Crystal & Symmetry & System & Theory & Remark & Result & measured \\
\hline
CuY₂La & P4/mmm & - & SevenNet-0 (machine-learned potential) & - & E_f -0.1 eV per atom & - \\
AgKF₆ & R3̄m & at 1.5 GPa & r²SCAN & - & low-frequency dielectric constant 5 & - \\
SnCu₂S₃ & Cc & at 9 GPa & HSE & - & cell volume per atom 18 A^3/atom & SnCu2S3 (Cc) at ambient pressure: volume = 20.06 Å³/atom (293 K, diffraction) \\
K2RbTlI4 & P2/m & - & GGA-PBEsol & - & bulk modulus B0 13 GPa & - \\
antifluorite SnCa₂ & - & +2% uniaxial strain along [001] & BLYP+D3 & - & cell volume per atom 35 A^3/atom & - \\
AlGa₅N₆ & P3m1 & - & r²SCAN & without LO-TO splitting & highest phonon wavenumber at q = 0 (without LO–TO splitting) 796 cm⁻¹ & - \\
GaCoRuZr & F4̄3m & - & PET-OMat-S (machine-learned potential) & - & longitudinal sound velocity vl (polycrystalline) 5.625 km/s; transverse elastic wave velocity in the polycrystal 2.972 km/s; elastic Debye temperature θD 402.9 K & - \\
V₄Mo & I4/m & on the lattice of MoFe4 & GGA-PBEsol & without LO-TO splitting & highest phonon wavenumber at q = 0 (without LO–TO splitting) 338 cm⁻¹ & - \\
ScYN₂ & C2/m & - & SevenNet-0 (machine-learned potential) & - & bulk modulus B0 185 GPa & - \\
InHf & P4/nmm & - & AM05 & - & electronic density of states near the Fermi level (within about 0.2 eV) 0.678 states/eV per atom; Fermi-surface average of vF 4.290 10⁵ m/s & - \\
SnSc₂N & R3̄m & - & SevenNet-0 (machine-learned potential) & - & single-crystal elastic constant C44 37.85 GPa; Voigt-Reuss-Hill Poisson ratio ν_VRH 0.361; longitudinal sound velocity vl (polycrystalline) 6.012 km/s; transverse elastic wave velocity in the polycrystal 2.807 km/s; elastic Debye temperature θD 364.2 K & - \\